Computed values

B2 FeAl; GGA-PBE; net magnetic moment μ: 0.4 μB per atom
LuF$_{3}$ (space group P$\bar{3}$c1), +3.6% strain applied along the [0001] axis; GGA-PBE; calculated band gap: 8.1 eV
NiAs-type CuSn; GGA-PBEsol; cell volume per atom: 18 Å³/atom; vs lab value: volume 19.33 Å³/atom (diffraction)
ordered Sn$_{0.5}$Ge$_{0.25}$Si$_{0.25}$ (space group Pmm2), biaxially strained by +1.5% in the (100) plane, cell otherwise fixed; PET-OMAD-S (machine-learned potential); total energy per atom referenced to zero strain: 4.518 meV atom⁻¹; mean in-plane normal stress in the tension-positive convention: 1.714 GPa
PtNiCu2 (space group C2/m); PET-OMat-S (machine-learned potential); cell volume per atom: 13 Å³/atom
Ba$_{2}$NbZrO$_{6}$ (space group P4/mmm), (100)-plane biaxial strain: -4.5%; GGA-PBEsol (remark: doubtful); total energy per atom referenced to zero strain: 78.36 meV atom⁻¹
AgCu$_{7}$O$_{4}$ (space group R$\bar{3}$m), -4.5% strain applied along the [1$\bar{1}$00] axis; GGA-PBE; mean transverse strain ε$_{trans}$: 2.190 %
bcc V; GGA-PBE; lattice parameter a: 2.998 Å; ρ$_{calc}$: 6.277 g/cc; mean nearest-neighbour (NN) spacing: 2.597 Å; vs lab value: a = 3.04 Å (bcc, 298 K), density 6.12 g/cm³ (bcc, 293 K)